Computed values

formula	symmetry	case	theory	remark	result	experimental value
As2 S2 Sc2 Zr1	Pmmm	biaxially strained by +3% in the (010) plane	GGA-PBEsol	-	atomic volume 22 A^3/atom	-
beta-tin silicon	-	biaxially strained by +2% in the (001) plane	GGA-PBE	-	theoretical band gap Eg 0.0 eV	unstrained Si (phase not stated): band gap 1.1 eV (indirect, bulk)
Re1 S4 W1	P-6m2	at 6 GPa	LDA	-	DOS within ~0.2 eV of EF 0.553 states/eV per atom	-
Al5Co2MnPtCu	Pm	-	GGA-PBEsol	-	theoretical band gap Eg 0.0 eV	-
A15 trichromium silicide	-	at 8 GPa	optB88-vdW	-	atomic volume 11 A^3/atom	Cr3Si (Pm-3n) at ambient pressure: volume 11.81 Å³/atom (diffraction)
Hf2 S3 Se3 Ta1	P3m1	-	PBE+D3(BJ)	-	atomic volume 22 A^3/atom	-
Ag1 Pd3	I4/mmm	-	EAM (force field)	-	shear modulus (VRH average) 42.71 GPa; VRH-averaged elastic modulus E 118.3 GPa; elastic stiffness coefficient c11 204.6 GPa; elastic stiffness coefficient c12 156.4 GPa; elastic stiffness coefficient c13 155.9 GPa; elastic stiffness coefficient c33 203.6 GPa	-
CrVO4-type iron phosphate	-	-	GGA-PBEsol	doubtful: the average over energy may be far from the value at the Fermi level itself, and can even change the other way	DOS within ~0.4 eV of EF 0.253 states/eV per atom; spin polarisation in the vicinity of the Fermi level -16.33 %	-
Ni1 Sb1 Zn1	F-43m	lattice parameters set to NiMnSb values	GGA-PBE	-	net spin moment 0.0 μB/atom	-
rock-salt PbTe	Fm-3m	-	LDA	-	atomic volume 32 A^3/atom	volume 29.18 Å³/atom (diffraction)
MnZn3	Cmmm	-	GGA-PBEsol	not the ground state	theoretical band gap Eg 0.0 eV	-
Mn1 Pt1 Sb1	P4_2/mmc	-	LDA	-	net spin moment 1.4 μB/atom	Mn1 Pt1 Sb1 (F-43m): saturation moment per atom 1.32 μB (ground state)
Ir2 Rh1 Ta1	P4/mmm	lattice parameters set to TaRhCo2 values	GGA-PBEsol	-	theoretical band gap Eg 0.0 eV	-
Mn1 O6 Sr2 Ti1	P4/mmm	-	TPSS	-	net spin moment 0.3 μB/atom	-
ferroelectric LiTaO3	R3c	-	HSE06@PBE	-	theoretical lowest direct bandgap 5.679 eV	smallest direct gap 4.9 eV (298 K)
Al6 C10 Hf3 Zr3	P3m1	biaxially strained by +3% in the (11-20) plane	PET-OMAD-S (machine-learned potential)	-	elastic strain energy 25.55 meV/atom; mean in-plane stress (negative in compression) 11.05 GPa	-
WMo	Cmmm	-	GGA-PBE	-	a-axis lattice constant 3.167 Å; b lattice parameter 4.487 Å; c-axis lattice parameter 4.486 Å; mass per unit volume 14.57 g/cm³; average nearest-neighbor distance ⟨dNN⟩ 2.746 Å; minimum first-shell coordination distance d_min of W 2.746 Å	-
B1 In3 N6 Sc2	Cm	-	GGA-PBE	-	CBM effective mass 0.21 m0	-
Ge3 N8 Sn3	P-6	biaxially strained by +1.2% in the (0001) plane	GGA-PBE	-	atomic volume 15 A^3/atom	-
ScAu2FeO4	C2/m	-1% biaxial strain in the (001) plane	vdW-DF-cx	-	maximum local spin moment 3.823 Bohr magnetons	-
Ca1 F4 Mg1	P4/mmm	biaxially strained by +2% in the (100) plane	PET-OMat-S (machine-learned potential)	-	atomic volume 12 A^3/atom	-
Hf1 Mg2 O6 Zr1	P4/mmm	-	HSE06@PBE	-	theoretical lowest direct bandgap 2.646 eV	-
O2 Pb1 Sn1	P4mm	-	rev-vdW-DF2	-	atomic volume 19 A^3/atom	-
O3 Ru1 Ti1	R3c	biaxially strained by -2% in the (0001) plane	GGA-PBEsol	-	elastic strain energy 6.387 meV/atom; mean in-plane stress (negative in compression) -5.230 GPa	-
rock salt titanium nitride	Fm-3m	biaxially strained by +1.6% in the (111) plane	GFN1-xTB (tight binding)	-	elastic strain energy 6.152 meV/atom; mean in-plane stress (negative in compression) 5.900 GPa	-
In2AlBN4	Pm	-	r²SCAN	-	atomic volume 11 A^3/atom	-
PbSrNb2O6	P4/mmm	+2.4% biaxial strain in the (001) plane	r²SCAN	-	atomic volume 14 A^3/atom	-
TlMn3Fe4O12	C2/m	-	PBE+U	-	net spin moment 0.2 μB/atom	-
CoNi4Si10	Immm	+3% uniaxial strain along [001]	MACE-MPA-0 (machine-learned potential)	-	elastic strain energy 5.786 meV/atom; uniaxial normal stress (compression negative) 4.620 GPa	-
β-AuCd	-	-	GGA-PBE	-	atomic volume 19 A^3/atom	volume 18.30 Å³/atom (diffraction)
Co1 S3 Y1	Pm-3m	-	PET-OMat-S (machine-learned potential)	-	formation energy from the elements -0.7 eV atom⁻¹	-
Bi1 Hf2 Pb2 Sr2	Cc	-	GGA-PBE	-	a-axis lattice constant 10.49 Å; b lattice parameter 14.47 Å; c-axis lattice parameter 6.440 Å; mass per unit volume 8.910 g/cm³; average nearest-neighbor distance ⟨dNN⟩ 3.057 Å; ∠(a, c) of the conventional cell 118.2 degrees	-